First-principles data

1. SnC7 (space group P-43m): DFT-PBE Poisson's ratio (Hill average) 0.204, Vickers hardness (empirical estimate) 29.48 GPa, longitudinal speed of sound in a polycrystal 10.08 km/s, transverse speed of sound in a polycrystal 6.147 km/s, elastic Debye temperature 1005 K, hole mass (harmonic mean over directions) 0.370 m_e
2. cubic perovskite PZO: DFT-PBEsol Poisson's ratio (Hill average) 0.291, longitudinal speed of sound in a polycrystal 5.880 km/s, transverse speed of sound in a polycrystal 3.190 km/s, elastic Debye temperature 437.3 K
3. zincblende gallium antimonide (space group No. 216): MS2 Poisson's ratio (Hill average) 0.249, Vickers hardness (empirical estimate) 4.990 GPa, longitudinal speed of sound in a polycrystal 4.214 km/s, transverse speed of sound in a polycrystal 2.435 km/s, elastic Debye temperature 263.4 K; vs expt.: Poisson's ratio = 0.31 (zincblende), Vickers hardness = 3.9 GPa, longitudinal speed of sound = 4.3 km/s, transverse speed of sound = 2.52 km/s, Debye temperature = 266.1 K (zincblende, from elastic constants, referred to 0 K)
4. cubic ZnCd3Te4 (space group No. 215): DFT-r2SCAN Poisson's ratio (Hill average) 0.328, longitudinal speed of sound in a polycrystal 3.369 km/s, transverse speed of sound in a polycrystal 1.703 km/s, elastic Debye temperature 176.8 K
5. cubic cesium lead tribromide: PBE+D3(BJ) Poisson's ratio (Hill average) 0.306, longitudinal speed of sound in a polycrystal 2.692 km/s, transverse speed of sound in a polycrystal 1.424 km/s, elastic Debye temperature 136.0 K
6. zinc-blende GaAs (space group F-43m): DFT (LDA) Poisson's ratio (Hill average) 0.255, Vickers hardness (empirical estimate) 6.708 GPa, longitudinal speed of sound in a polycrystal 5.013 km/s, transverse speed of sound in a polycrystal 2.874 km/s, elastic Debye temperature 337.6 K; vs expt.: Poisson's ratio = 0.29 (sphalerite), Knoop hardness = 750 kgf/mm² (cubic, 298 K), longitudinal speed of sound = 5.2 km/s (cubic), transverse speed of sound = 3.35 km/s (single crystal, 300 K, piezoelectrically active shear mode), Debye temperature = 344 K (0 K)
7. rock-salt TiC (space group Fm-3m): DFT (LDA) Poisson's ratio (Hill average) 0.217, longitudinal speed of sound in a polycrystal 10.28 km/s, transverse speed of sound in a polycrystal 6.181 km/s, elastic Debye temperature 954.3 K; vs expt.: Poisson's ratio = 0.182 (rock salt), longitudinal speed of sound = 10.12 km/s (ceramic, ultrasonic pulse-echo), transverse speed of sound = 6.1 km/s (ceramic, 96% dense, pulse-echo ultrasonic), Debye temperature = 940 K (from elastic constants, per gram-atom basis, average or preferred value)
8. cubic zinc sulphide: DFT-PBE Poisson's ratio (Hill average) 0.296, longitudinal speed of sound in a polycrystal 5.299 km/s, transverse speed of sound in a polycrystal 2.852 km/s, elastic Debye temperature 347.7 K; vs expt.: Poisson's ratio = 0.31 (sphalerite, isotropic polycrystal average), longitudinal speed of sound = 5.4 km/s (from the elastic moduli and density), transverse speed of sound = 2.776 km/s (295 K, Voigt-Reuss-Hill average of measured elastic constants), Debye temperature = 315 K (cubic, 300 K)
9. parascandolaite (potassium magnesium trifluoride): DFT-PBEsol Poisson's ratio (Hill average) 0.235, longitudinal speed of sound in a polycrystal 6.574 km/s, transverse speed of sound in a polycrystal 3.867 km/s, elastic Debye temperature 546.6 K; vs expt.: Poisson's ratio = 0.233 (cubic perovskite, 293 K, Hill average of single-crystal elastic constants, ultrasonic pulse), longitudinal speed of sound = 6.669 km/s (perovskite, single crystal, 293 K, Hill average of single-crystal constants, ultrasonic pulse), transverse speed of sound = 3.934 km/s (perovskite, single crystal, 293 K, Hill average of single-crystal constants, ultrasonic pulse), Debye temperature = 556.5 K (perovskite, single crystal, 293 K, from elastic constants, from Hill average velocities, ultrasonic pulse)
10. cubic aluminium phosphide, on the lattice of GaP: DFT-PBEsol Poisson's ratio (Hill average) 0.291, longitudinal speed of sound in a polycrystal 8.035 km/s, transverse speed of sound in a polycrystal 4.365 km/s, elastic Debye temperature 533.3 K; vs expt.: unstrained AlP (F-43m): Debye temperature = 687 K (300 K)
11. BSb (space group F-43m): DFT-PBE Poisson's ratio (Hill average) 0.164, Vickers hardness (empirical estimate) 12.78 GPa, longitudinal speed of sound in a polycrystal 5.923 km/s, transverse speed of sound in a polycrystal 3.756 km/s, elastic Debye temperature 466.3 K
12. Li2InHg (space group Fm-3m), at 2 GPa: DFT-PBEsol Poisson's ratio (Hill average) 0.274, longitudinal speed of sound in a polycrystal 3.197 km/s, transverse speed of sound in a polycrystal 1.784 km/s, elastic Debye temperature 230.0 K
13. cubic diamond (carbon): DFT-PBEsol Poisson's ratio (Hill average) 0.079, Vickers hardness (empirical estimate) 79.64 GPa, longitudinal speed of sound in a polycrystal 18.03 km/s, transverse speed of sound in a polycrystal 12.19 km/s, elastic Debye temperature 2227 K; vs expt.: Poisson's ratio = 0.07 (diamond, indenter), hardness = 8000 kgf/mm² (diamond), longitudinal speed of sound = 17.5 km/s (diamond), transverse speed of sound = 12.8 km/s (diamond), Debye temperature = 1860 K (diamond, 3-layer polytype, calorimetric, fitted where Cm = half of 3R)
14. half-Heusler niobium iron antimonide: WC Poisson's ratio (Hill average) 0.296, longitudinal speed of sound in a polycrystal 5.829 km/s, transverse speed of sound in a polycrystal 3.135 km/s, elastic Debye temperature 404.4 K; vs expt.: Debye temperature = 375 K (polycrystal, calorimetric, C/T vs T² fit below 11 K)
15. cubic perovskite CaNbO3 (space group No. 221): DFT-PBE Poisson's ratio (Hill average) 0.341, longitudinal speed of sound in a polycrystal 7.550 km/s, transverse speed of sound in a polycrystal 3.712 km/s, elastic Debye temperature 527.7 K
16. Sc3AlN (space group Pm-3m), on the lattice of Sc3InN: DFT-r2SCAN Poisson's ratio (Hill average) 0.170, longitudinal speed of sound in a polycrystal 8.059 km/s, transverse speed of sound in a polycrystal 5.082 km/s, elastic Debye temperature 637.9 K
17. SrSnO3 (space group Pm-3m), on the lattice of BaSnO3: DFT-PBE Poisson's ratio (Hill average) 0.225, longitudinal speed of sound in a polycrystal 6.104 km/s, transverse speed of sound in a polycrystal 3.636 km/s, elastic Debye temperature 490.2 K
18. cubic BaTiO3 (space group Pm-3m), started as Pmmm: MACE-MPA-0 (machine-learned potential) Poisson's ratio (Hill average) 0.247, longitudinal speed of sound in a polycrystal 7.268 km/s, transverse speed of sound in a polycrystal 4.212 km/s, elastic Debye temperature 590.3 K; vs expt.: BaTiO3 (P4mm): longitudinal speed of sound = 5.65 km/s (density 5.5 g/cm3), transverse speed of sound = 3.16 km/s (ceramic, poled, 90° cut to poling axis); BaTiO3 (tetragonal, P4mm): Poisson's ratio = 0.332 (polycrystal, 293 K, isotropic average from single-crystal data)
19. cubic gallium(III) phosphide (space group No. 216), on the lattice of GaAs: DFT-r2SCAN Poisson's ratio (Hill average) 0.128, longitudinal speed of sound in a polycrystal 5.582 km/s, transverse speed of sound in a polycrystal 3.644 km/s, elastic Debye temperature 419.7 K; vs expt.: unstrained GaP (F-43m): Poisson's ratio = 0.31 (single crystal), longitudinal speed of sound = 6.32 km/s (298 K), transverse speed of sound = 3.75 km/s; unstrained GaP (sphalerite, F-43m): Debye temperature = 446 K
20. cubic Cd3GaN (space group No. 221): RPBE Poisson's ratio (Hill average) 0.389, longitudinal speed of sound in a polycrystal 3.334 km/s, transverse speed of sound in a polycrystal 1.421 km/s, elastic Debye temperature 173.5 K